DFT results

At the DFT-PBEsol level, a substitutional In impurity at the Sb site in Pt5CaSb (P-1) (substituted fraction x = 1/6) (remark: doubtful: the cells may differ in a second way, such as a distortion that only some of them made, so their differences needn't come from the stated change) shows a length of lattice vector a of 5.334 Å, a unit-cell parameter b of 5.281 Å and a c-axis lattice parameter of 10.68 Å.

At the DFT-r2SCAN level, a substitutional Bi impurity at the Sn site (site 6 of 6) in Si7GeSn6 (Imm2) (substituted fraction x = 1/12) shows a length of lattice vector a of 4.238 Å, a unit-cell parameter b of 4.213 Å, a c-axis lattice parameter of 41.59 Å, an avg. dopant–NN distance (4 neighbors) of 2.707 Å and a per-atom volume change ΔV/V_0 of 1.066 %.

At the DFT-r2SCAN level, a substitutional Pb impurity at the Sn site in D019 SnTi3 (P63/mmc) (Pb doping level: 16.7%) shows a length of lattice vector a of 5.898 Å, a c-axis lattice parameter of 4.759 Å, an avg. dopant–NN distance (12 neighbors) of 2.972 Å and a per-atom volume change ΔV/V_0 of 0.510 %.

According to DFT-r2SCAN, Nb substituting for Mn (next to 7 Al and 5 Mn) in γ2-Mn5Al8 (R3m) (1 in 10) (remark: doubtful) has a length of lattice vector a of 13.01 Å, a c-axis lattice parameter of 7.963 Å, an avg. dopant–NN distance (12 neighbors) of 2.771 Å and a per-atom volume change ΔV/V_0 of 3.653 %.

At the DFT-r2SCAN level, Si substituting for As in ScPd5As (P4/mmm) (1 in 4) shows a length of lattice vector a of 3.992 Å, a c-axis lattice parameter of 6.969 Å, an avg. dopant–NN distance (8 neighbors) of 2.461 Å and a per-atom volume change ΔV/V_0 of -0.981 %.

According to DFT-r2SCAN, a substitutional Pt impurity at the Au site (site 1 of 3) in Au3ScO6 (P-1) (substituted fraction x = 1/9) has a length of lattice vector a of 4.374 Å, a unit-cell parameter b of 5.738 Å, a c-axis lattice parameter of 5.798 Å, an avg. dopant–NN distance (4 neighbors) of 1.968 Å and a per-atom volume change ΔV/V_0 of 0.028 %.

At the DFT-r2SCAN level, a substitutional In impurity at the Sb site in PtZr6Sb2 (P31m) (substituted fraction x = 1/12) shows a length of lattice vector a of 7.863 Å, a c-axis lattice parameter of 3.702 Å, an avg. dopant–NN distance (9 neighbors) of 3.036 Å and a per-atom volume change ΔV/V_0 of 0.094 %.

According to DFT-PBEsol, CuDyOSe (P4/nmm) (remark: not the ground state) has a length of lattice vector a of 3.837 Å, a c-axis lattice parameter of 8.588 Å, a crystallographic density D_x of 8.434 g/cm³, an average nearest-neighbour interatomic distance of 2.349 Å and a minimum atomic pair distance r_min of 2.226 Å. As measured, it has a = 3.886 Å.

According to DFT-r2SCAN, HgZnTe2 (C222) has a length of lattice vector a of 6.359 Å, a unit-cell parameter b of 18.90 Å and a c-axis lattice parameter of 6.343 Å.

According to DFT-HSE06, HfCu2SSe2 (P-1) has a length of lattice vector a of 3.839 Å, a unit-cell parameter b of 6.864 Å and a c-axis lattice parameter of 9.627 Å.

At the DFT-r2SCAN level, a substitutional Se impurity at the Sb site in Ga4NP2Sb (Pmm2) (substituted fraction x = 1/4) shows a length of lattice vector a of 3.783 Å, a unit-cell parameter b of 3.811 Å, a c-axis lattice parameter of 10.73 Å, an avg. dopant–NN distance (4 neighbors) of 2.528 Å and a per-atom volume change ΔV/V_0 of -0.895 %.

At the DFT-HSE06 level, a substitutional Br impurity at the Se site (site 2 of 3) in Na2GeSe3 (P21/c) (substituted fraction x = 1/24) shows a length of lattice vector a of 7.220 Å, a unit-cell parameter b of 16.35 Å, a c-axis lattice parameter of 6.066 Å, an average distance from the impurity site to its closest neighbour of 2.951 Å and a per-atom volume change ΔV/V_0 of 0.105 %.

At the DFT-r2SCAN level, a substitutional Sn impurity at the Al site (site 2 of 2) in AlIn3N4 (P3m1) (Sn doping level: 25%) shows a length of lattice vector a of 3.467 Å, a c-axis lattice parameter of 22.54 Å, an avg. dopant–NN distance (4 neighbors) of 2.136 Å and a per-atom volume change ΔV/V_0 of 2.760 %.

At the DFT-r2SCAN level, In6P5As (C2) shows a length of lattice vector a of 13.28 Å, a unit-cell parameter b of 5.936 Å and a c-axis lattice parameter of 8.404 Å.

According to DFT-HSE06, LiCsS (P21/m) has a length of lattice vector a of 5.229 Å, a unit-cell parameter b of 5.249 Å, a c-axis lattice parameter of 8.167 Å, a crystallographic density D_x of 2.689 g/cm³, an average nearest-neighbour interatomic distance of 2.626 Å and a mean separation ⟨d⟩ between sulfur and its 2 closest neighbors of 2.212 Å.

According to DFT-HSE06, a substitutional P impurity at the S site (site 5 of 5) in Sr2B2S5 (P1) (substituted fraction x = 1/20) has a length of lattice vector a of 5.779 Å, a unit-cell parameter b of 6.041 Å, a c-axis lattice parameter of 8.014 Å, an average distance from the impurity site to its closest neighbour of 1.843 Å and a per-atom volume change ΔV/V_0 of 0.471 %.

According to DFT-r2SCAN, a substitutional Pt impurity at the Cu site in Cu2AgO4 (C2/c) (substituted fraction x = 1/8) has a length of lattice vector a of 7.735 Å, a unit-cell parameter b of 10.18 Å, a c-axis lattice parameter of 5.510 Å, an avg. dopant–NN distance (4 neighbors) of 1.945 Å and a per-atom volume change ΔV/V_0 of 1.777 %.

At the DFT-PBEsol level, a (010) film of Cu5Sb (about 8 Å thick) shows a length of lattice vector a of 5.419 Å, a unit-cell parameter b of 8.237 Å, an average nearest-neighbour interatomic distance of 2.491 Å and a vertical height h between the lowest and highest atoms of 6.144 Å.

At the DFT-r2SCAN level, a substitutional Fe impurity at the Mn site in cubic MnTlCl3 (substituted fraction x = 1/6) shows a length of lattice vector a of 4.989 Å, an avg. dopant–NN distance (6 neighbors) of 2.463 Å and a per-atom volume change ΔV/V_0 of -0.852 %.

According to DFT-HSE06, ZnLiRbO2 (C2/m) has a length of lattice vector a of 10.87 Å, a unit-cell parameter b of 3.389 Å, a c-axis lattice parameter of 8.455 Å, a crystallographic density D_x of 4.569 g/cm³, an average nearest-neighbour interatomic distance of 2.150 Å and an angle between the a and c axes of the conventional cell of 117.7 °.

According to DFT-r2SCAN, Sn3Pb5S4Se4 (Pmm2) has a length of lattice vector a of 6.020 Å, a unit-cell parameter b of 6.033 Å and a c-axis lattice parameter of 12.17 Å.

According to DFT-r2SCAN, a substitutional F impurity at the O site (next to 3 Al and 1 Mg) in Al3GaMg2O8 (R3m) (substituted fraction x = 1/32) has a length of lattice vector a of 5.749 Å, a c-axis lattice parameter of 14.27 Å, an avg. dopant–NN distance (4 neighbors) of 2.110 Å and a per-atom volume change ΔV/V_0 of 1.683 %.

According to DFT-HSE06, monoclinic Mo2HfO8 (C2/c) has a length of lattice vector a of 11.34 Å, a unit-cell parameter b of 7.958 Å, a c-axis lattice parameter of 7.431 Å, a crystallographic density D_x of 5.841 g/cm³, an average nearest-neighbour interatomic distance of 1.816 Å and an angle between the a and c axes of the conventional cell of 122.3 °. Measurements on Mo2HfO8 (C2/c) find a = 11.414, b = 7.91, c = 7.439 Å (powder X-ray diffraction, on the paper's own axes).

At the DFT-r2SCAN level, a substitutional Au impurity at the Zn site (next to 5 Ir, 1 Sr and 4 Zn) in Zn7Ir5Sr (C2) (substituted fraction x = 1/14) shows a length of lattice vector a of 10.37 Å, a unit-cell parameter b of 8.659 Å, a c-axis lattice parameter of 5.476 Å, an avg. dopant–NN distance (10 neighbors) of 2.813 Å and a per-atom volume change ΔV/V_0 of 0.847 %.